Computed values

| formula | space group | case | method | remark | net moment [μB/atom] | measured |
|---|---|---|---|---|---|---|
| RhFe2Cr | I4/mmm, tetragonal | - | LDA | doubtful | 0.30 | - |
| MoY3O6 | R-3, rhombohedral | - | HSE06 | doubtful: the run may have ended in a false, metastable or unconverged electronic or spin state | 0.10 | - |
| AuMn3N | P-4m2, tetragonal | - | MS1 | - | 0.00 | - |
| copper sulphate | I-4, tetragonal | - | PBEsol+SOC | - | 0.17 | - |
| Nb2Mn | I4/mcm | - | WC | - | 0.26 | - |
| HfVSe2Te2 | P-6m2 | - | rVV10+SOC | - | 0.19 | - |
| SnNi4SiO8 | F-43m, cubic | - | vdW-DF | - | 0.57 | - |
| MnW2Co3Pt3Ni3 | P-1 | - | HSE06 | - | 1.06 | - |
| VCaSb2 | R3m, rhombohedral | - | LAK | - | 0.45 | - |
| L12 CrPt3 | Pm-3m | - | PBEsol | - | 0.66 | saturation moment per atom = 0.545 μB (Cu3Au type, 0 K, ordered state) |
| L12 MnPt3 | Pm-3m | - | r2SCAN+rVV10 | - | 1.16 | saturation moment per atom = 1.01 μB |
| Cs2VI3F | Immm | +1% uniaxial strain along [010] | r2SCAN | - | 0.43 | - |
| MnCaSi2O6 | R-3, rhombohedral | -2% uniaxial strain along [11-20] | HSE06 | - | 0.50 | - |
| Co8N | Fm-3m, cubic | - | PBEsol | - | 1.22 | - |
| iron tetrachloride | Cmmm, orthorhombic | - | PBEsol+SOC | - | 0.00 | - |
| SnNi10Ge | C2/m, monoclinic | - | vdW-DF-C09 | - | 0.13 | - |